Compound, Symmetry, Case, Functional, Remark, Result, lab value
rock-salt PbSe, Fm-3m, -, RPBE, -, maximum Gamma-point phonon wavenumber with the LO-TO correction 131 cm-1; νLO(Γ) 131 cm-1, "zone-centre LO phonon = 133 cm⁻¹ (NaCl type, 300 K)"
CdCl2-type CoCl2, R-3m, -, MS2, -, V/N 22.5 Å³/atom, volume = 21.09 Å³/atom (diffraction)
CeNiC2, Amm2, -, r2SCAN+rVV10, -, spin moment per Ce atom 0.73 Bohr magnetons, "ordered moment = 0.25 μB (orthorhombic CeNiC2 type, for Ce, neutron diffraction)"
AuEuSb, P63/mmc, -, HSEsol, -, a 4.656 Å; c 8.447 Å, "a = 4.669, c = 8.486 Å (Ni2In type, powder, X-ray diffraction)"
fluorite-type SrCl2, Fm-3m, -, LAK, -, a 7.011 Å, a = 6.99 Å (CaF2 type)
Mn3O4, I41/amd, on the r2SCAN+U structure, RPA, from α-Mn and O₂ molecules, formation energy per atom -2.06 eV/atom, "formation enthalpy = -1386.6 kJ/mol, or -2.053 eV/atom (298 K)"
Pb2Nb2O3(SeO3)4, C2/c, -, DFT-PBE, -, formation energy per atom -1.47 eV/atom, -
zinc-blende CuF, -, -, revPBE+D3, -, formation energy per atom -0.49 eV/atom, -
rock-salt ThN, Fm-3m, -, HSEsol, -, a 5.116 Å, "a = 5.159 Å (NaCl type, 298 K, melted, up to 1.2% oxygen impurity, Debye-Scherrer X-ray diffraction)"
euclase (BeAlSiO5H), -, -, HSE06+D3, "of the electrons alone, at long wavelengths", refr. index 1.64; birefringence δ 0.0201, "refractive index = 1.665 (euclase, at 589 nm, mean of highest and lowest indices), size of the birefringence = 0.02 (euclase, at 589 nm, natural mineral)"
CaTe2O5, P21/c, -, revPBE, -, a 9.984 Å; lattice parameter b 6.089 Å; c 11.231 Å; lattice angle β 112.54 deg, -
WB4, P63/mmc, -, DFT-r2SCAN, -, V/N 8.3 Å³/atom, -
bixbyite Sc2O3, -, -, BEEF-vdW, -, V/N 12.2 Å³/atom, "volume = 11.89 Å³/atom (296 K, diffraction)"
EuB6, Pm-3m, -, optB86b-vdW, -, elastic stiffness c33 442 GPa; elastic stiffness c44 63.8 GPa; elastic stiffness c66 63.8 GPa, "C44 = 60 GPa (single crystal, 200 K, ultrasonic)"
chalcopyrite LiGaTe2, I-42d, -, AM05, -, a 6.365 Å; c 11.825 Å, "a = 6.338, c = 11.701 Å (chalcopyrite, 300 K, powder XRD)"
Cs2NaBiCl6, Fm-3m, -, r2SCANh, -, V/N 32.1 Å³/atom, "volume = 31.87 Å³/atom (298 K, diffraction)"
AlV2C MAX phase, -, -, BLYP, -, V/N 12.4 Å³/atom, -
L12 ScAl3, Pm-3m, -, DFT-PBEsol, -, formation energy per atom -0.47 eV/atom, "formation enthalpy = -174 kJ/mol (L12 ordered cubic, 300 K)"
tetragonal TiPbO3, P4mm, -, r2SCAN+D3, -, formation energy per atom -2.57 eV/atom, "formation enthalpy = -286.5 kcal/mol (distorted CaTiO3 type, 298 K)"
roquesite (InCuS2), -, -, "PET-OMAD, harmonic, on a structure that the potential relaxed and DFT didn't", without LO-TO splitting, highest-frequency Γ mode without LO–TO splitting 314 cm-1, highest zone-centre phonon = 328 cm⁻¹ (infrared spectroscopy)
bismuthinite (Bi2S3), Pnma, on the r2SCAN+rVV10 structure, an optimally tuned hybrid with spin-orbit coupling, -, computed bandgap 1.42 eV, band gap = 1.3 eV (direct)
orthorhombic Zn2BaAs2, -, -, vdW-DF2, -, V/N 26.4 Å³/atom, volume = 23.19 Å³/atom (diffraction)
Heusler AlTiCo2, Fm-3m, -, r2SCAN+D3, -, spin moment per Co atom 1.07 Bohr magnetons, ordered moment = 0.35 μB (for Co)
ZrRb2F6, P-3m1, -, HSE06+D3, -, formation energy per atom -3.59 eV/atom, -
GdVO4, I41/amd, -, BLYP, -, spin moment per Gd atom 6.83 Bohr magnetons, -
CuCa2O3, Immm, -, SCAN, -, formation energy per atom -2.45 eV/atom, -
MnCu6La4S10, P-1, on the r2SCAN structure, "r2SCAN with independent particles and HSE06's gap, where absorption reaches 1 per μm", -, computed optical gap E_opt 2.67 eV, -
InNaO2, R-3m, -, DFT-r2SCAN, -, V/N 12.3 Å³/atom, -
Sn3CdCs2Se8, P212121, -, vdW-DF-cx, -, a 7.911 Å; lattice parameter b 12.533 Å; c 18.457 Å, "a = 7.934, b = 12.734, c = 18.539 Å (293 K, diffraction, on the paper's own axes)"
MnGa4, Im-3m, -, r2SCAN+D3, -, a 5.540 Å, "a = 5.596 Å (cubic PtHg4 type, 300 K, powder X-ray diffraction)"
LuCd4O10B3, Cm, -, r2SCAN+D4, -, computed direct band gap 2.81 eV, -
Co2Sr2O5, Ima2, -, HSEsol, -, bulk modulus B 124 GPa, -